{"formula": "F6 Li3 V1", "sg": "R-3", "xc": "GGA-PBE", "magnetic moment per atom [Bohr magnetons per atom]": 0.20}
{"formula": "F6 K1 Rb2 V1", "sg": "Fm-3m", "case": "ε_[111] = -1.2%, uniaxial", "xc": "WC", "magnetic moment per atom [Bohr magnetons per atom]": 0.20}
{"formula": "Cd1 Mn1 Se1 Te1", "sg": "I-4m2", "xc": "GGA-PBE", "remark": "not the ground state", "magnetic moment per atom [Bohr magnetons per atom]": 1.25}
{"formula": "Ag2 Mn1 O10 V3", "sg": "Pm", "xc": "PBE+U", "magnetic moment per atom [Bohr magnetons per atom]": 0.25}
{"formula": "Co1 Cu1 Mn3 O6", "sg": "R-3c", "xc": "PBE+U", "magnetic moment per atom [Bohr magnetons per atom]": 1.18}
{"formula": "FeCoB", "sg": "Ima2", "case": "-0.75% biaxial strain in the (001) plane", "xc": "LDA", "magnetic moment per atom [Bohr magnetons per atom]": 0.87}
{"formula": "NdNiPdAl3", "sg": "P63/mmc", "case": "-1.5% biaxial strain in the (0001) plane, other dimensions held", "xc": "GGA-PBEsol", "magnetic moment per atom [Bohr magnetons per atom]": 0.56}
{"formula": "L11 CoPt", "sg": "R-3m", "case": "magnetic ordering: ferromagnetic", "xc": "RPBE", "magnetic moment per atom [Bohr magnetons per atom]": 1.06, "lab value": "CoPt (tetragonal, P4/mmm): saturation moment per atom = 1.18 μB"}
{"formula": "Hf1 O8 Ti2 W1", "sg": "P-4m2", "xc": "GGA-PBEsol", "magnetic moment per atom [Bohr magnetons per atom]": 0.09}
{"formula": "Nb1 O4 Ti1", "sg": "I-4m2", "xc": "r²SCAN", "magnetic moment per atom [Bohr magnetons per atom]": 0.13}
{"formula": "CuGaO2", "sg": "P3m1", "xc": "rSCAN", "magnetic moment per atom [Bohr magnetons per atom]": 0.06}
{"formula": "Ba2 Bi1 O6 V1", "sg": "P4/mmm", "xc": "LDA", "magnetic moment per atom [Bohr magnetons per atom]": 0.00}
{"formula": "WCrSb2", "sg": "P-6m2", "xc": "GGA-PBEsol", "remark": "not the ground state", "magnetic moment per atom [Bohr magnetons per atom]": 0.68}
{"formula": "ordered CsHf0.5Ti0.5Br3", "sg": "P-3m1", "xc": "GGA-PBEsol", "magnetic moment per atom [Bohr magnetons per atom]": 0.20}
{"formula": "Ba3PdMnO6", "sg": "R-3c", "xc": "r²SCAN", "magnetic moment per atom [Bohr magnetons per atom]": 0.46}
{"formula": "Co1 Fe1 Ni2", "sg": "F-43m", "xc": "GGA-PBE", "magnetic moment per atom [Bohr magnetons per atom]": 1.37}
{"formula": "Ag1 Cr1 S2", "sg": "R3m", "case": "(0001) biaxial strain, ε = +2%", "xc": "GGA-PBEsol", "magnetic moment per atom [Bohr magnetons per atom]": 0.75}
{"formula": "F2 Mn1 O2 Sb1", "sg": "C2/c", "xc": "r²SCAN", "magnetic moment per atom [Bohr magnetons per atom]": 0.67}
{"formula": "L12 CuNi3", "xc": "GGA-PBE", "magnetic moment per atom [Bohr magnetons per atom]": 0.37}
{"formula": "MnO2", "sg": "Fd-3m", "xc": "revTPSS", "remark": "not the ground state", "magnetic moment per atom [Bohr magnetons per atom]": 1.00}
{"formula": "bcc Fe", "xc": "GGA-PBE", "magnetic moment per atom [Bohr magnetons per atom]": 2.15, "lab value": "saturation moment per atom = 2.22 μB (from saturation magnetisation)"}
{"formula": "Mn2SeTe", "sg": "P-6m2", "case": "+0.5% biaxial strain in the (11-20) plane", "xc": "BLYP", "magnetic moment per atom [Bohr magnetons per atom]": 0.00}
{"formula": "Co9 Fe1 Mn2", "sg": "P4/mmm", "xc": "GGA-PBEsol", "magnetic moment per atom [Bohr magnetons per atom]": 1.63}
{"formula": "B1 C1 Ru1", "sg": "P-6m2", "xc": "GGA-PBE", "remark": "not the ground state; doubtful", "magnetic moment per atom [Bohr magnetons per atom]": 0.31}
{"formula": "MnTaS4", "sg": "P-6m2", "case": "at 0.5 GPa", "xc": "GGA-PBEsol", "magnetic moment per atom [Bohr magnetons per atom]": 0.19}
{"formula": "PdZnCr4O8", "sg": "F-43m", "xc": "r²SCAN", "magnetic moment per atom [Bohr magnetons per atom]": 0.71}
{"formula": "Co1 Mn1 Ni6", "sg": "P4/mmm", "case": "under +4.5% shear between [100] and [001]", "xc": "WC", "magnetic moment per atom [Bohr magnetons per atom]": 1.12}
{"formula": "Hf1 O4 V1", "sg": "P21", "case": "ferromagnetic (010) sheets with alternating magnetization", "xc": "HSE", "magnetic moment per atom [Bohr magnetons per atom]": 0.00}
{"formula": "Cs1 Fe3 O6 Rb4", "sg": "I-42d", "xc": "PBE+U", "magnetic moment per atom [Bohr magnetons per atom]": 0.21}
{"formula": "Co1 Pd1", "sg": "R-3m", "case": "-1.5% uniaxial deformation along [0001], cell otherwise fixed", "xc": "GGA-PBEsol", "magnetic moment per atom [Bohr magnetons per atom]": 1.08, "lab value": "unstrained Co1 Pd1 (alloy, Fm-3m): saturation moment per atom = 1.165 μB (magnetic induction)"}
{"formula": "Cl1 Mg1 P1 V1", "sg": "P4/mmm", "case": "with the lattice vectors of MgVPBr", "xc": "GGA-PBE", "magnetic moment per atom [Bohr magnetons per atom]": 0.00}
{"formula": "LiV2O5", "sg": "Pmmn", "xc": "r²SCAN+rVV10", "magnetic moment per atom [Bohr magnetons per atom]": 0.12}